formula, space group, method, result, experimental value
Ba2 Ca1 Pd3 Sb4, "P-4m2, tetragonal", hybrid DFT (HSE06), calculated Eg^SOC 0.00 eV, -
Co1 Ni2 V3, "P4/mmm, tetragonal", DFT (r2SCAN), wavelength of the reflectance dip 440 nm; reflectivity at the dip wavelength 59 %, -
Sc5 Sn3 Zr1, "P6_3/mcm, hexagonal", DFT (r2SCAN), electronic density of states N(EF) with SO coupling 0.63 per eV per atom, -
YWB4, Pbam, DFT (r2SCAN), electron effective mass me* along the c direction 0.42 m₀; electron mass parallel to the a-axis 0.50 m₀; me*[010] 0.70 m₀, -
In3Ga8Sn, P3m1, DFT (r2SCAN), reflectance at 450 nm 93 %; reflectance at 550 nm 93 %; reflectance at 633 nm 92 %; reflectance at 650 nm 92 %, -
Mn1 O6 Sb2 Se1, "C2/c, monoclinic", r2SCAN+U, elastic tensor component C44 9.1 GPa; elastic tensor component C55 16.5 GPa; elastic tensor component C66 41.3 GPa; elastic tensor component C15 6.2 GPa; elastic tensor component C25 -6.0 GPa; elastic tensor component C35 2.2 GPa, -
CsKCo2Br6, C2/c, r2SCAN+U+rVV10, per-atom electron population of the occupied Br(4p) states 5.6; barycentre of the filled part of the Br 4p band referenced to the valence band edge Ev -1.33 eV, -
Ga2 Mn1 Se4, "P-42m, tetragonal", r2SCAN+rVV10, maximum sphere-projected spin moment 4.24 Bohr magnetons, "Ga2 Mn1 Se4 (I-4): ordered moment = 4.8 μB (for Mn, neutron powder diffraction at 4.2 and 3 K)"
C2 P1 S1 Sc4, "P-6m2, hexagonal", DFT (r2SCAN), free-carrier plasma energy without interband screening 3.54 eV; minimum unscreened ħω_p over polarizations 0.31 eV; energy of the lowest-lying plasmon 19.16 eV; interband absorption edge 0.32 eV; absorptance averaged over the solar spectrum in the opaque limit 58 %; luminous transmittance of a 10 nm thick film 36 %, -
Ge4 Ir3 La2 Ti1, "P-4m2, tetragonal", DFT (r2SCAN), average Bader charge of La 1.60 e; average Bader charge of Ti 1.31 e; average Bader charge of Ir -1.33 e; average Bader charge of Ge -0.13 e, -
Ge1 Li1 Tb1, "P-62m, hexagonal", DFT (r2SCAN), volume per atom 21 A^3/atom, -
Br3 O10 Se2 Y5, "C2/m, monoclinic", hybrid DFT (HSE06), calculated Eg 5.0 eV, -